Computed values

## wurtzite gallium monoarsenide(11-20) surface, 6.0 Å film
PBE+D4 results
remark: doubtful: it includes the strain energy of another functional's geometry
surface energy per unit area: 0.81 J/m^2
measured: GaAs (F-43m): surface energy = 0.76 J/m² (single crystal, (110) face, double cantilever beam)

## poitevinite (H2CuSO5), two-dimensional crystal, 1 layer
LDA+U results
average electron effective mass: 3.49 mₑ

## Ga4Te3Se, sheet
PBE+D3(BJ) results
remark: doubtful: it includes the strain energy of another functional's geometry
E_mix (reference: GaTe and GaSe sheets of the same type): 11.68 meV atom⁻¹

## sodium metaantimonite (#15)
DFT (r2SCAN) results
unit-cell edge length a: 7.513 Å
unit-cell edge length b: 7.528 Å
length of lattice vector c: 5.544 Å
D_calc: 4.799 g cm⁻³
average nearest-neighbor distance: 2.058 Å
β angle of the conventional unit cell: 128.7 deg

## NiAuSn2(11-20) surface (#164), 10.4 Å film
DFT (PBEsol) results
electronic DOS in a window of about ±0.2 eV centered on the Fermi energy: 0.608 states/eV per atom

## zircon-type LuVO4 (I41/amd), neutral V vacancy, 36-atom cell
DFT (r2SCAN) results
net spin magnetization integrated over the cell: 5 μ_B
max. atomic spin moment ms: 1.086 μ_B

## InGa4N5 (#160)
LAK results
computed largest eigenvalue gap in the neighborhood of the Fermi level: 1.198 eV
computed electronic gap between occupied and empty levels: 1.198 eV
measured: InGa4N5 (alloy, P63mc): band gap = 2.58 eV (film, 51 nm, band-edge photoluminescence peak)

## hafnium(IV) silicate (#4)
DFT (PBEsol) results
computed E_gap: 4.78 eV
measured: HfSiO4 (amorphous): band gap = 6.0 eV

## LiH2OBr (#63), tellurium at the bromine position (Te_Br), 25% Te
hybrid DFT (HSE06) results
computed largest eigenvalue gap in the neighborhood of the Fermi level: 3.689 eV
computed electronic gap between occupied and empty levels: 0.000 eV

## LiAuCuIn (#216), neutral gold-on-indium antisite defect (Au_In), 32-atom cell, from the pure elements
SevenNet-l3i5 (machine-learned potential) results
defect formation energy: -0.03 eV

## PdPtS2 (#98)
MACE-MPA-0 (machine-learned potential) results
ΔHf: -0.43 eV per atom

## wurtzite cadmium monosulfide
DFT (PBEsol) results
volume: 24.8 Å3/atom
measured: volume = 25.12 Å³/atom (diffraction)

## ZrPtSi2 (Pmn21)
PET-MAD-S 1.6 (machine-learned potential) results
ΔHf: -0.76 eV per atom

## Hf2SSe3 (#6), two-dimensional crystal, 1 layer
r2SCAN+D3(BJ) results
electron affinity: 5.01 eV

## TiNiSi2(100) surface (#31), 9.5 Å film
PET-MAD-S 1.6 (machine-learned potential) results
surface energy per unit area: 1.61 J/m^2

## In3P2As (#44)
revPBE results
remark: doubtful: it includes the strain energy of another functional's geometry
ΔHf: -0.23 eV per atom